Computed values

Task: estimate the r2SCANh result for orthorhombic manganese(II) selenite (MnSeO3) (Pnma).
Answer: theoretical E_g (direct) 4.33 eV, ρ_calc 4.95 g/cm³ and ΔE vs. competing phases 34 meV per atom

Q: What does HSE06 hybrid DFT give for rhombohedral SnGeO3 (R-3)?
A: The theoretical E_g (direct) is 3.94 eV and the theoretical E_g^SOC is 2.80 eV.

Task: estimate the HSE06+D3 result for rhombohedral MgZnTeSe (R3m).
Answer: theoretical E_g (direct) 2.66 eV, ρ_calc 4.63 g/cm³ and ΔE vs. competing phases 73 meV per atom

Q: What does HSE06 hybrid DFT give for spinel Y2MgS4?
A: The theoretical E_g (direct) is 2.79 eV, the theoretical E_g^SOC is 2.75 eV, the ρ_calc is 3.18 g/cm³ and the ΔE vs. competing phases is 11 meV per atom.
Measurements on Y2MgS4 (monoclinic) find a band gap of 2.38 eV. Measurements on Y2MgS4 (α, Yb3S4 type, Pnma) find a density of 3.62 g/cm³ (low-temperature modification, direct density measurement).

Task: estimate the HSE06 hybrid DFT result for orthorhombic Cd2BeO3 (Cmc2_1).
Answer: theoretical E_g (direct) 2.41 eV, theoretical E_g^SOC 2.19 eV, ρ_calc 6.47 g/cm³ and ΔE vs. competing phases 60 meV per atom

Q: What does HSE06 hybrid DFT give for monoclinic Rb2AgHg2Cl8 (C2/m)?
A: The theoretical E_g (direct) is 1.69 eV.

Task: estimate the PBE0 result for tetragonal strontium nickel molybdate.
Answer: theoretical E_g (direct) 4.33 eV, theoretical E_g^SOC 4.32 eV, ρ_calc 5.84 g/cm³ and ΔE vs. competing phases -6 meV per atom
Experiment gives Sr2NiMoO6 (I4/m) a band gap of 2.1 eV (nanostructure, optical absorption).

Q: What does HSE06 hybrid DFT give for Sc4Ga2O9 (P21/c)?
A: The theoretical E_g (direct) is 5.50 eV and the theoretical E_g^SOC is 5.50 eV.

Q: What does HSE06 hybrid DFT give for C12F12 (P63/m)?
A: The theoretical E_g (direct) is 5.78 eV.

Task: estimate the HSE06 hybrid DFT result for hexagonal YGaO3 (P6_3cm).
Answer: theoretical E_g (direct) 4.77 eV, ρ_calc 5.60 g/cm³ and ΔE vs. competing phases 34 meV per atom

Task: estimate the HSE06 hybrid DFT result for Na2La2Ti3O10 (I4/mmm).
Answer: theoretical E_g (direct) 3.82 eV and theoretical E_g^SOC 3.65 eV
Experimentally, it has a band gap of 3.5 eV (powder).

Task: estimate the HSE06 hybrid DFT result for rhombohedral Sb2TeSe2 (R3m).
Answer: theoretical E_g (direct) 0.68 eV

Task: estimate the HSE06 hybrid DFT result for distorted infinite-layer CaFeO2.
Answer: theoretical E_g (direct) 2.91 eV, ρ_calc 4.14 g/cm³ and ΔE vs. competing phases 4 meV per atom

Task: estimate the HSE06 hybrid DFT result for orthorhombic CZSiS (Cu2ZnSiS4) (Pmn2_1).
Answer: theoretical E_g (direct) 2.72 eV
In the lab, it shows a smallest direct gap of 3.39 eV (wurtz-stannite, single crystal, E perpendicular to c, extrapolated to 0 K, piezoreflectance).

Q: What does r2SCAN+U give for monoclinic FeGa2(PO4)3 (C2)?
A: The theoretical E_g (direct) is 3.31 eV and the theoretical E_g^SOC is 3.30 eV.

Task: estimate the HSE06 hybrid DFT result for orthorhombic HgCdAsBr (Pmma).
Answer: theoretical E_g (direct) 2.03 eV and theoretical E_g^SOC 2.02 eV

Task: estimate the HSE06 hybrid DFT result for rhombohedral SbSiTe3 (R-3).
Answer: theoretical E_g (direct) 1.14 eV and theoretical E_g^SOC 0.85 eV
Experimentally, it has a band gap of 0.6 eV (powder, optical absorption edge).

Task: estimate the HSE06 hybrid DFT result for monoclinic ScP5 (P2_1/m).
Answer: theoretical E_g (direct) 1.12 eV

Q: What does HSE06 hybrid DFT give for monoclinic CaSc2Te4 (C2/m)?
A: The theoretical E_g (direct) is 1.48 eV and the theoretical E_g^SOC is 1.00 eV.

Task: estimate the HSE06 hybrid DFT result for K2NiF4-type dicalcium germanate.
Answer: theoretical E_g (direct) 5.70 eV

Task: estimate the r2SCAN+rVV10 result for monoclinic Cd2AuInSe2S2 (Cm).
Answer: theoretical E_g (direct) 0.34 eV

Task: estimate the HSE06 hybrid DFT result for half-Heusler YPdSb.
Answer: theoretical E_g (direct) 1.34 eV and theoretical E_g^SOC 0.34 eV

Q: What does r2SCANh give for tetragonal Ba2ZnN2 (I4/mmm)?
A: The theoretical E_g (direct) is 1.33 eV, the theoretical E_g^SOC is 1.23 eV, the ρ_calc is 5.45 g/cm³ and the ΔE vs. competing phases is -49 meV per atom.

Task: estimate the HSE06 hybrid DFT result for hexagonal diamond Si (P63/mmc).
Answer: theoretical E_g (direct) 1.70 eV
Experimentally, Si (phase not stated) has a smallest direct gap of 3.4 eV (4 K).